First-principles data

Within LDA, C6H28N6S6Si2 (space group P-1) (remark: doubtful: the cell isn't fully relaxed) is found to have a cell volume per atom of 9.4 Å3/atom.

Within GGA-PBEsol, SnIn4Ni3 (space group P4mm) (+1.5% [110] uniaxial strain) is found to have a cell volume per atom of 17.8 Å3/atom.

Within r²SCAN, Pt3Mo (space group Pm-3m) ((001) in-plane biaxial strain of +1.5%, no out-of-plane cell relaxation) (remark: doubtful) is found to have an average electron speed at the Fermi level of 3.637 10⁵ m/s.

Sc4S3Te3 (space group Cm) was studied in B3LYP, where its theoretical bandgap equals 1.45 eV.

Within r²SCAN, In4Au5AgSb4 (space group P-1) (under an applied pressure of 3 GPa) is found to have an a of 6.766 Å, a b-axis lattice constant of 6.793 Å, a c-axis length of 8.128 Å, a density of 10.41 g/cm³, a mean nearest-neighbor separation of 2.720 Å and a shortest bond length from In to its first coordination sphere of 2.737 Å.

BaLa2SnO6 (space group R-3) was studied in WC (remark: without LO-TO splitting), where its ω_max(Γ) equals 588 1/cm.

Within r²SCAN, V2TaC2 (space group R-3m) is found to have a DOS near EF (about ±0.2 eV) of 0.496 states/eV per atom.

Within PET-OMat-S (machine-learned potential), NbB4 (space group Immm) is found to have a formation energy per atom of -0.04 eV per atom.

Al2NiCuCo4 (space group Cmmm) was studied in r²SCAN, where its theoretical bandgap equals 0.00 eV.

Within PBEsol+DMFT, Ti3ZrHf4O4 (space group Cm) (-0.8% (010) biaxial strain) is found to have a largest long-lived d-shell local moment in the paramagnetic state of 0.081 Bohr magnetons, a maximum instantaneous local moment of a d shell of 1.547 Bohr magnetons and a quasiparticle mass enhancement 1/Z of 1.112.

indium selenide bromide (InSeBr) (space group P21/m) was studied in RPA@r2SCAN, where its relative total energy (P63mc phase taken as zero) equals 12.14 meV per atom.

Within revPBE0, HfAc2N2Se2 (space group I4/mmm) is found to have a theoretical bandgap of 2.81 eV.

Within HSE, monoclinic CaSi2O5 is found to have a theoretical bandgap of 6.93 eV.

CuMnTi4 (space group P4/mmm) was studied in GGA-PBEsol, where its formation energy per atom equals -0.13 eV per atom.

Within r²SCAN, pseudobrookite-type aluminum titanate (-1.2% (001) biaxial strain) is found to have a directional harmonic mean hole mass ⟨1/mh*⟩⁻¹ of 1.115 m_e, an E_strained − E_unstrained of 4.034 meV per atom and a mean in-plane normal stress in the tension-positive convention of -5.087 GPa.

Ti2NbCo3 (space group Amm2) (at 10 GPa) was studied in PBEsol+DMFT, where its largest long-lived d-shell local moment in the paramagnetic state equals 0.399 Bohr magnetons, its maximum instantaneous local moment of a d shell equals 1.744 Bohr magnetons and its quasiparticle mass enhancement 1/Z equals 1.534.

Within rev-vdW-DF2, ScMn2In4 (space group I4/mmm) is found to have a DOS near EF (about ±0.2 eV) of 0.778 states/eV per atom, a spin polarization near the Fermi level of -23.28 % and a largest on-site spin moment of 3.242 Bohr magnetons.

Within PET-OMat-S (machine-learned potential), NiCo4Fe (space group P6/mmm) is found to have a cell volume per atom of 11.1 Å3/atom.

Within HSE, GaCuPd2 (space group P4/mmm) (-0.8% (001) biaxial strain) is found to have a theoretical bandgap of 0.00 eV.

Within r²SCAN, Ga2InSb3As6 (space group P3m1) (using the InGa2Al3As6 cell parameters) is found to have a mean nearest-neighbor separation of 2.565 Å and a ⟨d⟩ from the Sb site to its 4 NNs of 2.687 Å.

BiTi (space group P63/mmc) (initialized in the NiAs-type phase) was studied in r²SCAN, where its DOS near EF (about ±0.2 eV) equals 0.902 states/eV per atom, its average electron speed at the Fermi level equals 2.336 10⁵ m/s and its relative energy E_rel vs. the CsCl-type polymorph equals -266.9 meV per atom.

Within GGA-PBEsol, HgCd2MgS4 (space group I-42m) (+1.6% strain along [100], no Poisson relaxation) is found to have a theoretical minimum direct band gap of 1.073 eV.

Within LDA, Mo7Mn (space group P4/mmm) (-0.8% (100) biaxial strain) is found to have a DOS near EF (about ±0.2 eV) of 0.884 states/eV per atom, a spin polarization near the Fermi level of 7.49 % and a largest on-site spin moment of 0.345 Bohr magnetons.

Sn2MgAs2 (space group Cmc21) (+1% [100] uniaxial strain) was studied in GGA-PBEsol, where its uniaxial stress (tension positive) equals 0.543 GPa.

TaCl3Br (space group C2/m) was studied in rVV10, where its formation energy per atom equals -1.45 eV per atom.

CaClI (space group C2/m) was studied in DSH, where its theoretical minimum direct band gap equals 6.825 eV.

Within EAM (force field), Ni7Ta2 (space group C2/m) is found to have a softest optical mode frequency at q = 0 (negative if unstable) of 60.20 1/cm.

GaInN2 (space group P-3m1) was studied in r²SCAN, where its theoretical bandgap equals 0.80 eV. Experiment gives In0.5Ga0.5N (alloy, wurtzite, P63mc) a band gap of 1.75 eV (film, 295 K, optical absorption).

Within SevenNet-0 (machine-learned potential), Ag2AuMg3 (space group P4/mmm) is found to have a cell volume per atom of 18.5 Å3/atom.

PtV3B4 (space group Pmmm) was studied in SG4, where its theoretical bandgap equals 0.00 eV.

SeS2 (space group Pa-3) was studied in HSE06+D3(BJ), where its DOS near EF (about ±0.4 eV) equals 0.182 states/eV per atom.

Within optB88-vdW, SiBi4Se7 (space group P-3m1) is found to have a cell volume per atom of 28.7 Å3/atom.